DFT results

copper selenophosphate (space group P-43m), -1% biaxial strain in the (001) plane; r2SCAN (remark: without LO-TO splitting); highest optical phonon frequency at Γ: 323 cm⁻¹
Cs2N3I (space group P4/mbm); PBEsol (remark: without LO-TO splitting); highest optical phonon frequency at Γ: 2154 cm⁻¹
RhSrKH6 (space group F-43m); r2SCAN+D3(BJ)-ATM (remark: without LO-TO splitting); highest optical phonon frequency at Γ: 1906 cm⁻¹
Pb2HfGeO8 (space group Cmmm); PBEsol (remark: without LO-TO splitting); highest optical phonon frequency at Γ: 713 cm⁻¹
In6P5Sb (space group P3m1); PBEsol (remark: without LO-TO splitting); highest optical phonon frequency at Γ: 323 cm⁻¹
galena (PbS) (space group Fm-3m), +3% shear strain between [110] and [001]; LDA (remark: without LO-TO splitting); highest optical phonon frequency at Γ: 84 cm⁻¹ [measured: unstrained PbS (Fm-3m): highest zone-centre phonon 65.04 cm⁻¹ (300 K, zone-centre TO phonon)]
ordered Si0.5Sn0.5 (space group P6_3mc), -1.5% biaxial strain in the (0001) plane, other dimensions held; MACE-MPA-0 (machine-learned potential) (remark: without LO-TO splitting); highest optical phonon frequency at Γ: 323 cm⁻¹
Pt3V2 (space group I4/mmm); PBEsol (remark: without LO-TO splitting); highest optical phonon frequency at Γ: 317 cm⁻¹
BaMgB2O5 (space group C2), +1% biaxial strain in the (100) plane, other dimensions held; PBEsol (remark: without LO-TO splitting); highest optical phonon frequency at Γ: 1350 cm⁻¹
Ga2In2Se3Te (space group R3m); r2SCAN+D3(BJ) (remark: without LO-TO splitting); highest optical phonon frequency at Γ: 291 cm⁻¹
SnC (space group P42/mnm), -0.5% uniaxial strain along [001]; r2SCAN+D3(BJ)-ATM (remark: without LO-TO splitting); highest optical phonon frequency at Γ: 705 cm⁻¹
Rh3V (space group Pm-3m); PBEsol (remark: without LO-TO splitting); highest optical phonon frequency at Γ: 234 cm⁻¹
barium metaniobate (space group C2/m), -2.4% uniaxial strain along [001], other dimensions held; HSE06 (remark: without LO-TO splitting); highest optical phonon frequency at Γ: 883 cm⁻¹
AgCu3Cs4 (space group Pmm2), +2% biaxial strain in the (001) plane; r2SCAN (remark: without LO-TO splitting); highest optical phonon frequency at Γ: 207 cm⁻¹
ordered Sr2Sb0.5As0.5 (space group P4/mmm); PBEsol (remark: without LO-TO splitting); highest optical phonon frequency at Γ: 143 cm⁻¹
NSe (space group C2/c); r2SCAN+D3(BJ) (remark: without LO-TO splitting); highest optical phonon frequency at Γ: 814 cm⁻¹
ZnNaLiS2 (space group C2/c); r2SCAN (remark: without LO-TO splitting); highest optical phonon frequency at Γ: 399 cm⁻¹
Sc3Na2KSe6 (space group Cm); PBEsol (remark: without LO-TO splitting); highest optical phonon frequency at Γ: 287 cm⁻¹
Zr6Ge2Al (space group P-62m); PET-OMAD-S (machine-learned potential) (remark: without LO-TO splitting); highest optical phonon frequency at Γ: 395 cm⁻¹
CrNb3C4 (space group Pm-3m), +2% biaxial strain in the (001) plane, other dimensions held; PET-OMat-S (machine-learned potential) (remark: without LO-TO splitting); highest optical phonon frequency at Γ: 549 cm⁻¹
K2ZrTeO6 (space group Fm-3m); SevenNet-0 (machine-learned potential) (remark: without LO-TO splitting); highest optical phonon frequency at Γ: 774 cm⁻¹
AgPd7 (space group Fm-3m); GFN1-xTB (tight binding) (remark: without LO-TO splitting); highest optical phonon frequency at Γ: 203 cm⁻¹
Al5P2As2Bi (space group R3m); optB88-vdW (remark: without LO-TO splitting); highest optical phonon frequency at Γ: 427 cm⁻¹
LuKO2 (space group R-3m); r2SCAN (remark: without LO-TO splitting); highest optical phonon frequency at Γ: 503 cm⁻¹
ordered Cd0.5Zn0.5S (space group P-4m2); PBEsol (remark: without LO-TO splitting); highest optical phonon frequency at Γ: 306 cm⁻¹
InAlPBi (space group Pmc2_1); r2SCAN (remark: without LO-TO splitting); highest optical phonon frequency at Γ: 365 cm⁻¹
Al3Ni2Ru (space group P-3m1); PBEsol (remark: without LO-TO splitting); highest optical phonon frequency at Γ: 369 cm⁻¹
A15 AuV3, +0.8% biaxial strain in the (110) plane; PET-MAD-S 1.6 (machine-learned potential) (remark: without LO-TO splitting); highest optical phonon frequency at Γ: 245 cm⁻¹
CuPb2S3 (space group Immm); HSE06 (remark: without LO-TO splitting); highest optical phonon frequency at Γ: 318 cm⁻¹
Zn4MnZr (space group F-43m); MACE-MPA-0 (machine-learned potential) (remark: without LO-TO splitting); highest optical phonon frequency at Γ: 286 cm⁻¹
AlPtRh2 (space group P4/mmm); PET-OMat-S (machine-learned potential) (remark: without LO-TO splitting); highest optical phonon frequency at Γ: 257 cm⁻¹
CuLa2LiO2S2 (space group P-4m2), -0.8% biaxial strain in the (100) plane; PBEsol (remark: without LO-TO splitting); highest optical phonon frequency at Γ: 485 cm⁻¹